crystal	space group	system	functional	remark	result	lab value
Pd3Al	No. 194	-	LDA+SOC	-	DOS within ~0.2 eV of EF 0.814 states/eV per atom	-
Ca4SnTe5	I4/mmm	at 1.5 GPa	DFT-PBEsol	-	mh* (harmonic average over directions) 0.086 mₑ	-
ZrTi2S	No. 63	-	DFT-r2SCAN	-	DOS within ~0.2 eV of EF 0.648 states/eV per atom; isotropic shear modulus μ (Hill approximation) 85.77 GPa; Young's modulus (Voigt–Reuss–Hill average) 214.9 GPa; ν (Hill average) 0.253; longitudinal sound velocity vl (polycrystalline) 6.832 km s⁻¹; transverse wave speed cT in a polycrystalline solid 3.929 km s⁻¹	-
C7H5F2NO	No. 4	under 6 GPa pressure	HSE06+BSE	-	lowest direct exciton binding energy 1.495 eV; BSE refractive index at 589 nm 1.998	-
NaCu2VS4	No. 111	uniaxial strain ε = -1.2% along [110]	DFT-r2SCAN	-	conduction-band effective mass 2.95 mₑ	-
CaFeF5	No. 71	-	SevenNet-0 (machine-learned potential)	-	Debye temperature from elastic constants 430.4 K	-
MgBeZn2Se4	No. 39	-	DFT-HSE06	-	density 4.497 g/cm3; nearest-neighbor distance averaged over all atoms 2.344 Å; cell parameter a 7.935 Å; cell parameter along the b axis 7.925 Å; c lattice constant 11.28 Å	-
In5AlN6	Pm	-	mBJ	-	computed Eg^dir 0.999 eV	-
InGaSb2	P4/mmm	-	DFT-PBEsol	-	B0 60 GPa	-
Ba2La2O5	P21/c	+1.5% biaxial strain in the (001) plane, other dimensions held	DFT-HSE06	-	computed Eg^dir 5.247 eV	-
ScAu2Zn	No. 225	-	PET-MAD-S 1.6 (machine-learned potential)	-	B0 106 GPa	-
C6H6In2F2O4	No. 2	-	HSE06+D3	-	density 3.017 g/cm3; nearest-neighbor distance averaged over all atoms 1.226 Å; cell parameter a 5.230 Å; cell parameter along the b axis 5.266 Å; c lattice constant 8.655 Å; mean distance d_avg of the 2 nearest atoms from the In site 2.067 Å	-
ScV2O6	C2/m	-	SevenNet-0 (machine-learned potential)	without LO-TO splitting	highest Γ-point phonon frequency 894 1/cm	-
Ni3Co7	No. 12	-	EAM (force field)	-	lowest optical-branch frequency at the BZ center (negative for an imaginary mode) 103.1 1/cm	-
Li (metallic lithium)	No. 139	-	rMS-RPBEl	-	atomic volume 20.9 A^3/atom	Li (Im-3m): volume 21.61 Å³/atom (293 K, diffraction)
Y3PdAg2	No. 123	-	DFT-PBEsol	-	DOS within ~0.2 eV of EF 0.717 states/eV per atom	-
C3H20N4S10	No. 42	under 0.5 GPa pressure	r²SCAN+rVV10	-	atomic volume 13.0 A^3/atom	-
W6Si3C2N	No. 3	-	DFT (LDA)	-	computed E_gap 0.00 eV	-
TiNb11	No. 71	under 2 GPa pressure	PET-OMat-S (machine-learned potential)	-	atomic volume 18.0 A^3/atom	-
CdBe4S3Te2	No. 44	shear strain of +1.12% between the [001] and [100] directions	DFT-HSE06	-	computed E_gap 1.59 eV	-
Ti4PAsSb2	No. 10	-	DFT-r2SCAN	-	density 5.948 g/cm3; nearest-neighbor distance averaged over all atoms 2.550 Å; cell parameter a 6.437 Å; cell parameter along the b axis 3.685 Å; c lattice constant 6.715 Å; lattice angle β of the conventional cell 108.5 degrees	-
C6H8B2Te4	No. 2	under 0.5 GPa pressure	rVV10	-	conduction-band effective mass 1.01 mₑ	-
NaBiTi2O6 (NBT)	No. 15	-	DFT-r2SCAN	-	atomic volume 15.5 A^3/atom	-
TiMo3SSe7	Cm	at 4 GPa	rev-vdW-DF2	-	computed E_gap 0.00 eV	-